Computed values

* Ti2CGe MAX phase in P63/mmc, pressure: 9 GPa: GGA-PBEsol volume 12 Å³/atom
* hexagonal CaIn2 in P63/mmc: MACE-MPA-0 (machine-learned potential) volume 27 Å³/atom
* trigonal RuMoCSi in P3m1: MACE-MPA-0 (machine-learned potential) volume 12 Å³/atom
* D022-TiGa3 in I4/mmm: DFT-LDA volume 15 Å³/atom [measured: volume 15.75 Å³/atom (diffraction)]
* Be2C in Fm-3m, -1.5% biaxial strain in the (001) plane: PET-OMat-S (machine-learned potential) volume 7 Å³/atom [measured: unstrained Be2C (Fm-3m): volume 6.77 Å³/atom (diffraction)]
* rock-salt LiBr in Fm-3m: PET-OMAD-S (machine-learned potential) volume 20 Å³/atom [measured: volume 20.81 Å³/atom (diffraction)]
* hexagonal AuIn2Sn in P-6m2: MACE-MPA-0 (machine-learned potential) volume 25 Å³/atom
* cubic AgRh3 in Pm-3m: GGA-PBEsol volume 14 Å³/atom
* NiAs-type ZrTe: GGA-PBEsol volume 23 Å³/atom [measured: volume 22.49 Å³/atom (diffraction)]
* AlAs, under biaxial strain of -2.25% in the (001) plane: r2SCAN meta-GGA volume 22 Å³/atom [measured: unstrained AlAs (F-43m): volume 22.67 Å³/atom (diffraction)]
* body-centered cubic V: MS2 volume 13 Å³/atom [measured: volume 13.83 Å³/atom (diffraction)]
* AlGaN2 in R-3m: GGA-PBEsol volume 9 Å³/atom
* cubic Cr3Si in Pm-3n: PET-OMAD-S (machine-learned potential) volume 11 Å³/atom [measured: volume 11.81 Å³/atom (diffraction)]
* trigonal ordered MgS0.5Se0.5 in P3m1: PET-OMat-S (machine-learned potential) volume 25 Å³/atom
* trigonal ordered Mg0.5Zn0.5Se in P3m1, under biaxial strain of -1% in the (0001) plane: GGA-PBEsol volume 24 Å³/atom
* hexagonal KPbAs in P63/mmc: GGA-PBEsol volume 34 Å³/atom